Computed values

Sr4Ta3VO12 (I4_1/a, No. 88) by DFT-r2SCAN (remark: the magnetic order is undecided) → total magnetic moment per atom 0.00 μB/atom
Si19As6H6F4 (P3, No. 143) by DFT-r2SCAN → ΔE_f -0.48 eV per atom
CuFeO2 (Pna2_1, No. 33) by r²SCAN+U → bulk modulus B 87 GPa; vs observed: CuFeO2 (3-layer polytype, R-3m): bulk modulus 156 GPa (powder, high-pressure XRD to 10 GPa)
PdGe2O6 (P42/mnm) by DFT-r2SCAN → mass density 6.58 g cm⁻³, decomposition energy (negative if stable) 6 meV/atom, E_coh 4.57 eV per atom
Ca2SnSiO4IBr (P-1, No. 2) by DFT-HSE06 → theoretical band gap 4.36 eV
SnSb4As3(0001) (R3m, No. 160) by DFT-r2SCAN → surface energy γ 0.15 J/m²
Mo2RuAl4B2 (Pmmn) by a learned potential, at 300 K with vibrations, on a structure that the potential relaxed and DFT didn't → volume at 300 K from a machine-learned potential including vibrational effects 12.34 Å3/atom
U8VMo2Tc (Pmmm, No. 47) by DFT (LDA) → mean atomic volume 16.9 Å3/atom
Ti2MnCo3Sb3 (Imm2, No. 44), double counting: fixed, bands: r2scan, kelvin: 600 by r²SCAN+DMFT at 600 K with a fixed double counting, paramagnetic, with an assumed rate for phonons → ρ(T = 600 K) calculated within DMFT 615 μΩ·cm, DMFT Seebeck coefficient at 600 K -41 uV/K
Ca2Cu3Zn8Al6(130) (Cmcm, No. 63) by DFT-r2SCAN → surface energy γ 1.15 J/m²
MgV2CN2 (P6_3/mmc, No. 194) by DFT-PBEsol → total magnetic moment per atom 0.00 μB/atom
Pr2MgNiO6 (P2_1/c, No. 14) by DFT-r2SCAN → mass density 6.80 g cm⁻³, decomposition energy (negative if stable) -45 meV/atom